Compound & Space group & System & Functional & Remark & Result & observed \\
\hline
RbAuH$_3$ & I4/mmm, No. 139 & - & PBEsol & - & average high-frequency dielectric constant 6.285; direction-averaged n(0) 2.507; double refraction (n$_e$ − n$_o$) -0.361 & - \\
SnGeSeTe & P4mm, No. 99 & - & HSE06 & - & E$_{form}$ -0.2 eV per atom & - \\
BeZn3Te4 & I-42m & -2% biaxial strain in the (001) plane & OFR2 & - & calculated lowest direct band-gap energy E$_{dir}$ 2.103 eV & - \\
Cd$_2$Ga$_2$O$_5$ & R3m, No. 160 & - & DD-r²SCANH & - & calculated bandgap 1.9 eV & - \\
La2GaSi2Ge & P-6m2 & on the lattice of La2GaAl2Ge & PBEsol & - & product of resistivity and electron mean free path along the c direction 19.52 10⁻¹⁶ Ω m² & - \\
Sc$_4$Se$_4$TeS & C2/m, No. 12 & - & SevenNet-0 (machine-learned potential) & - & v$_t$ (polycrystal) 2.310 km/s; Debye temperature derived from elastic moduli 260.1 K & - \\
PtPbPO6 & P312 & on the lattice of PtPbAsO6 & optB88-vdW & - & electronic DOS in a window of about ±0.2 eV centered on the Fermi energy 0.765 states/eV per atom & - \\
Ca$_2$Pd$_3$Si & R$\bar{3}$m, No. 166 & - & PBEsol & - & product of resistivity and electron mean free path in the ab plane 29.35 10⁻¹⁶ Ω m²; product of resistivity and electron mean free path along the c direction 13.44 10⁻¹⁶ Ω m²; ν$_{VRH}$ 0.325; speed of sound (longitudinal, polycrystalline) 4.972 km/s; v$_t$ (polycrystal) 2.530 km/s; Debye temperature derived from elastic moduli 323.6 K & - \\
WMoSi2C4 & P3m1 & +2% uniaxial strain along [0001] & HSE06 & - & electronic DOS in a window of about ±0.2 eV centered on the Fermi energy 0.255 states/eV per atom; strain energy per atom 6.576 meV/atom; uniaxial stress (+ tensile, − compressive) 9.332 GPa & - \\
ZrGe$_2$O$_6$ & P$\bar{3}$1m, No. 162 & - & WC & - & volume 10 Å^3/atom & - \\
Zn$_2$Al & P$\bar{3}$m1, No. 164 & - & PBEsol & doubtful & Fermi-surface average of v$_F$ 12.29 10⁵ m/s; direction-averaged ρλ 8.296 10⁻¹⁶ Ω m²; product of resistivity and electron mean free path along the c direction 10.25 10⁻¹⁶ Ω m² & - \\
ZrTaSnSe$_6$ & P3m1, No. 156 & - & HSE12s+SOC & - & calculated bandgap 0.0 eV & - \\
Sr3SeTe2 & P-3m1 & - & PET-MAD-S 1.6 (machine-learned potential) & - & E$_{form}$ -2.2 eV per atom & - \\
CsH$_2$I & Pmmn, No. 59 & - & PBEsol+D3 & - & volume 29 Å^3/atom & - \\
tantalum digermanide (TaGe$_2$) & P4/nmm, No. 129 & - & rSCAN & - & electronic DOS in a window of about ±0.2 eV centered on the Fermi energy 0.347 states/eV per atom; total-energy difference E − E_P6222 70.06 meV/atom & - \\
MgZnAl & Imma & - & HSE06 & - & E$_{form}$ 0.0 eV per atom & - \\
TaSi$_2$C$_3$ & P3m1, No. 156 & under uniaxial strain of -1% in the [0001] direction & HSEsol & - & volume 11 Å^3/atom & - \\
In$_3$P$_2$As & P$\bar{3}$m1, No. 164 & under uniaxial strain of +1% in the [0001] direction & r2SCAN & - & lattice constant a 3.908 Å; c-axis lattice parameter 9.778 Å; volumetric mass density 6.180 g/cm^3; avg. NN distance r$_{NN}$ 2.760 Å; minimum distance from P to its nearest neighbors 2.735 Å; maximum first-shell P–neighbour separation r$_{max}$ 2.768 Å & - \\
InGaSTe & Pm, No. 6 & -1% isotropic strain within the (001) plane & PBEsol & - & lowest zone-center optical phonon frequency (negative if imaginary) 37.89 cm⁻¹ & - \\
Sr$_2$AuAl & R3m, No. 160 & - & PET-OMat-S (machine-learned potential) & - & incompressibility 19 GPa & - \\
K$_2$PdO$_2$ & Cmc2$_1$, No. 36 & - & PBEsol & - & static k value 9 & - \\
Cu2SnS3 & Imm2 & - & HSEsol & - & volume 20 Å^3/atom & Cu2SnS3 (Cc): volume = 20.06 Å³/atom (293 K, diffraction) \\
MgGaAsO & Pca21 & - & PBEsol & doubtful & average high-frequency dielectric constant 8.822; direction-averaged n(0) 2.970 & - \\
Ta$_5$Co & C2/m, No. 12 & - & PBEsol+DMFT & - & calculated bandgap 0.0 eV & - \\
TaAs2 & P6422 & - & PBEsol & without LO-TO splitting & ω$_{max}$(Γ) 214 cm⁻¹ & TaAs2 (monoclinic, C2/m): highest zone-centre phonon = 286.3 cm⁻¹ (single crystal, 10 K, polarized Raman scattering) \\
Nb$_2$Ga & I4/mmm, No. 139 & - & WC & - & electronic DOS in a window of about ±0.2 eV centered on the Fermi energy 0.987 states/eV per atom; Fermi-surface average of v$_F$ 2.892 10⁵ m/s & - \\
ScZrRuCu & P4mm & - & MACE-MPA-0 (machine-learned potential) & - & elastic modulus C$_{44}$ 43.95 GPa; ν$_{VRH}$ 0.317; speed of sound (longitudinal, polycrystalline) 4.981 km/s; v$_t$ (polycrystal) 2.576 km/s; Debye temperature derived from elastic moduli 332.0 K & - \\
CrB-type zirconium monosilicide & - & +2% isotropic strain within the (010) plane & WC & - & calculated bandgap 0.0 eV & unstrained ZrSi (B27, Pnma): band gap = 0 eV (metallic, no gap) \\
CuC$_2$NH$_2$Br & P$\bar{1}$, No. 2 & -1.2% isotropic strain within the (010) plane & HSE06+D3(BJ) & - & lowest zone-center optical phonon frequency (negative if imaginary) 45.46 cm⁻¹ & - \\
Cs2TeN2 & R-3m & - & r2SCAN & - & calculated lowest direct band-gap energy E$_{dir}$ 1.588 eV & - \\
Mg$_4$Mn$_4$Si$_3$Ge & I4mm, No. 107 & +1.5% [110] uniaxial strain, lateral dimensions fixed & PBEsol & not the ground state; without LO-TO splitting & ω$_{max}$(Γ) 370 cm⁻¹ & - \\
Cu2AlGaS2Se2 & C2 & - & PBEsol+U & - & CuAlSSe–CuGaSSe mixing energy (I212121 endmembers as reference) 1.129 meV/atom & - \\